First-principles data

| Formula | Space group | System | Method | Remark | Result | lab value |
|---|---|---|---|---|---|---|
| TiMoSb | I4mm | - | DFT (PBEsol) | - | density of states within about 0.2 eV of the Fermi level 0.890 states/eV per atom; mean Fermi velocity 3.565 10⁵ m/s; shear modulus (Hill average) 75.68 GPa; Young's modulus (Hill average) 197.4 GPa; elastic constant C11 250.6 GPa; elastic constant C12 120.4 GPa | - |
| Zn2LiNaK2S4 | C222 | - | DFT (PBEsol) | - | volume 21 Å³/atom | - |
| Ge2HfN4 | R3m | - | r2SCAN meta-GGA | - | density 8.040 g/cm³; mean distance to the nearest neighbour 1.974 Å; lattice constant a 6.010 Å; lattice constant c 15.05 Å; mean distance from the Hf site to its first shell of neighbours 2.098 Å | - |
| Zn2Hg2CdSe5 | I-4m2 | (001) biaxial strain, ε∥ = +2%, ε⊥ = 0 | CAM-B3LYP | - | theoretical smallest direct gap 3.098 eV; energy relative to the unstrained cell 7.909 meV/atom; mean in-plane stress, positive in tension 2.253 GPa | - |
| PtTe5 | P2/m | - | r2SCAN meta-GGA | - | lowest optical phonon at the zone centre (negative if imaginary) 37.08 cm⁻¹ | - |
| Bi2SnGaZnSb | Imm2 | - | v2-sregTM | - | theoretical band gap 0.0 eV | - |
| Ca2Rh3Cd | R-3m | on the lattice of Ca2Rh3Zn | PBEsol+SOC | - | density of states within about 0.2 eV of the Fermi level 0.712 states/eV per atom | - |
| AlNaP2Se3S3 | P1 | - | DFT-LDA | - | hole mass (harmonic mean over directions) 0.900 m_e; energy of mixing from NaAlP2Se6 and NaAlP2S6 in the C2 structure 5.589 meV/atom | - |
| GaPt2Zr2As | I-42d | - | DFT (PBEsol) | - | bulk modulus 152 GPa | - |
| SrBaS2O8 | R-3 | P = 15 GPa | r2SCAN meta-GGA | - | volume 12 Å³/atom | - |
| LaK2RbI6 | R3 | - | DFT (PBEsol) | - | lowest optical phonon at the zone centre (negative if imaginary) 22.35 cm⁻¹; mean electronic relative permittivity 3.143; long-wavelength refractive index (mean over directions) 1.773; birefringence (extraordinary less ordinary index) 0.010 | - |
| VMoPd | P4/nmm | - | RPA@r2SCAN | - | energy of formation -0.2 eV/atom | - |
| GaZnSrGe2 | I-4m2 | - | DFT (PBEsol) | - | energy of formation -0.4 eV/atom | - |
| In4TeSeS2 | R3m | - | r2SCAN+D4 | doubtful: it includes the strain energy of another functional's geometry | energy of formation -0.6 eV/atom | - |
| molybdic oxide | P6_3 | (10-10) biaxial strain, ε∥ = +2.4%, ε⊥ = 0 | PET-OMat-S (machine-learned potential) | - | energy relative to the unstrained cell 7.682 meV/atom; mean in-plane stress, positive in tension 3.716 GPa | - |
| ReTi | Pm-3m | - | SevenNet-0 (machine-learned potential) | - | energy of formation -0.5 eV/atom | - |
| AlRhNi2 | P4/mmm | - | r2SCAN-L | - | net moment 0.2 μB/atom | - |
| cubic perovskite SrFeO3 | Pm-3m | +4.5% uniaxial strain along [001], other dimensions held | HISS | - | net moment 0.8 μB/atom | unstrained SrFeO3 (Pm-3m): saturation moment per atom 0.7 μB (in a saturating field, 4 K, pulsed-field magnetization along [111]) |
| K3NaS2 | P-4m2 | - | r2SCAN meta-GGA | - | energy of formation -1.2 eV/atom | - |
| Rh3Ir | Pm-3m | +3% uniaxial strain along [001] | r2SCAN meta-GGA | - | density of states within about 0.2 eV of the Fermi level 1.259 states/eV per atom; mean Fermi velocity 5.133 10⁵ m/s; energy relative to the unstrained cell 13.68 meV/atom; uniaxial stress, positive in tension 10.54 GPa | - |
| Si5C | P3m1 | at 2 GPa | GFN1-xTB (tight binding) | - | volume 18 Å³/atom | - |
| Ga2ZnSTe2Se | P1 | (100)-plane biaxial strain: +1.6% | r2SCAN meta-GGA | - | longest distance from S to its first shell of neighbours 2.395 Å; strain normal to the (100) plane -1.196 % | - |
| HfYB4 | P6/mmm | - | PET-OMat-S (machine-learned potential) | - | energy of formation -0.8 eV/atom | - |
| baddeleyite-type hafnium dioxide | - | - | HSE06 hybrid DFT | - | theoretical smallest direct gap 5.700 eV | smallest direct gap 5.61 eV (monoclinic, powder, 300 K, diffuse reflectance) |